Simulation summary

calcium titanate [R3c, #161] / SG4 / computed minimum direct energy gap 2.889 eV [measured: CaTiO3 (orthorhombic perovskite, Pnma): smallest direct gap 3.5 eV (Gamma-Gamma, approximate)]
Zn3SSe2 [I-4m2], +2.4% biaxial strain in the (001) plane, other dimensions held / B3LYP / computed minimum direct energy gap 2.653 eV
AlBN2 [Cm, #8], ε_biax = -0.5% in the (010) plane / r2SCAN+rVV10 / computed minimum direct energy gap 3.395 eV
Ga5AlP4Sb2 [Pmm2], +1.5% biaxial strain in the (001) plane, other dimensions held / HSE06 / computed minimum direct energy gap 1.031 eV / strain energy 5.324 meV atom⁻¹ / average of the two in-plane principal stresses (tension taken as positive) 2.391 GPa
Ba2CaZn3O3S3 [R3, #146], ε_biax = -4.5% in the (0001) plane / HSE06 / computed minimum direct energy gap 3.992 eV
Ba2CN2Br2 [C2/m, #12], ε_biax = -1.5% in the (001) plane / HSE06 / computed minimum direct energy gap 5.261 eV
4H-silicon carbide [P63mc, #186], +1.5% shear deformation between [0001] and [1-100] / LDA / computed minimum direct energy gap 3.294 eV [measured: unstrained SiC (cubic, F-43m): smallest direct gap 6.0 eV (300 K)]
tetragonal rutile tin dioxide, ε_biax = +3.6% in the (110) plane / HSE06 / computed minimum direct energy gap 2.028 eV [measured: unstrained SnO2 (P42/mnm): band gap 3.59 eV]
MgCd5S6 [C222, #21] / HSE06 / computed minimum direct energy gap 2.458 eV
tetragonal silver cadmium iodide [I-42m, #121], ε_biax = -1.2% in the (100) plane / HSE06 / computed minimum direct energy gap 2.948 eV / strain energy 0.513 meV atom⁻¹ / average of the two in-plane principal stresses (tension taken as positive) -0.176 GPa
tin carbide [P42/mnm, #136], [001] axis strained by +1%, remaining dimensions unchanged / rev-vdW-DF2 / computed minimum direct energy gap 0.797 eV
layered LiRhO2 [R-3m] / ωB97X / computed minimum direct energy gap 8.812 eV
orthorhombic potassium niobate, +1.12% shear deformation between [001] and [100] / r2SCAN+D3(BJ)-ATM / computed minimum direct energy gap 3.430 eV
BaPbWO6 [P312, #149], P = 6 GPa / HSE06 / computed minimum direct energy gap 2.745 eV
Sb2Se2Te [R3m, #160], under uniaxial strain of -2% in the [0001] direction / r2SCANh / computed minimum direct energy gap 0.632 eV
Li2TlI3 [P-4m2, #115], P = 4 GPa / HSE06 / computed minimum direct energy gap 4.107 eV
YInGa2N4 [I-4], -1.2% biaxial strain in the (001) plane / DD-RSH-CAM / computed minimum direct energy gap 3.014 eV
ordered Cs0.5Rb0.5MgAs [P4mm, #99], at the lattice parameters of CsRbMg2P2 / vdW-DF3-opt1 / computed minimum direct energy gap 1.410 eV
Al3P2As [Imm2], at 2 GPa / HSE06 / computed minimum direct energy gap 2.252 eV
Cd3Zn3SeTe5 [P3m1] / LDA (remark: doubtful: the gap is so narrow that the bands may be crossed or inverted) / computed minimum direct energy gap 0.109 eV
Ba2AgAuO4 [C2/m, #12], +3.38% shear deformation between [100] and [001] / HSE06 / computed minimum direct energy gap 2.314 eV / strain energy 2.101 meV atom⁻¹ / shearing stress (τ) 1.106 GPa
ordered Mg0.25Cd0.5Zn0.25Se [Pm, #6], P = 2 GPa / DD-RSH-CAM / computed minimum direct energy gap 2.726 eV
GaPSSe3 [P1, #1], +1.5% biaxial (001) strain at constant perpendicular cell length / GLLB-SC / computed minimum direct energy gap 3.410 eV
ordered Mg0.4Cd0.6Se0.6Te0.4 [R3m, #160], under uniaxial strain of -3.6% in the [0001] direction / HSE06 / computed minimum direct energy gap 1.351 eV / strain energy 6.995 meV atom⁻¹ / uniaxial normal stress (compression negative) -1.983 GPa